rhombohedral Bi<sub>2</sub>CaO<sub>4</sub> in R-3m, two-dimensional crystal, 1 ML
functional: r2SCAN+rVV10
electron affinity χ: 1.4 eV

TlHgCl3 in Pnma, (010) surface, 8.6 Å film
functional: HISS
electron affinity χ: 3.2 eV

BaSrTiSe4 in P21/m, Nb substituting for Ti, 1 in 4
functional: MACE-MPA-0 (machine-learned potential)
energy of substitution: 1.2 eV

monoclinic ordered In<sub>0.5</sub>Al<sub>0.5</sub>P in Cm
functional: r2SCAN
static ε<sub>r</sub>: 11

rhombohedral BiSbSe<sub>2</sub>Te in R3m, two-dimensional crystal, 1 ML
functional: HSE06@PBE
theoretical bandgap: 1.3 eV
experimental value: bulk BiSbSe2Te (alloy, R-3m): band gap = 0.16 eV (300 K, onset of infrared transmittance)

tetragonal Sn<sub>6</sub>InNi<sub>4</sub> in I-42m, (001) slab, slab thickness = 4.7 Å
functional: optB86b-vdW
vacuum work function: 4.4 eV

hexagonal ZrMgSe<sub>2</sub> in P6<sub>3</sub>/mmc, (10-10) slab, slab thickness = 9.6 Å
functional: LDA
vacuum work function: 4.2 eV

Rh3Al in I4/mmm, Ge substituting for Al, 1 in 8
functional: LDA
electronic density of states near the Fermi level (within about 0.4 eV): 0.900 states/eV per atom

YAu5 in F-43m, neutral Au vacancy (6-fold site), 24-atom cell, Y-rich
functional: PBEsol
defect formation enthalpy ΔH<sub>f</sub>: -0.2 eV

hexagonal Ti<sub>5</sub>Ge<sub>3</sub>N in P6<sub>3</sub>/mcm, neutral N-on-Ge antisite defect (N<sub>Ge</sub>), supercell size: 36 atoms, reference: pure elements
functional: SG4
remark: doubtful: it includes the strain energy of another functional's geometry
defect formation enthalpy ΔH<sub>f</sub>: 1.6 eV

cubic Ni<sub>2</sub>SiO<sub>4</sub> in Fd-3m, Ag atom occupying a Si lattice site (Ag<sub>Si</sub>), substituted fraction x = 1/4
functional: r2SCAN+rVV10
total spin magnetic moment of the cell: 13 Bohr magnetons
maximum spin magnetic moment on a single atom: 1.613 Bohr magnetons

Ga4AlP4As in I-4m2
functional: HSE06
theoretical maximum gap around the Fermi energy: 2.103 eV
theoretical HOMO-LUMO energy gap ΔE<sub>HL</sub>: 2.103 eV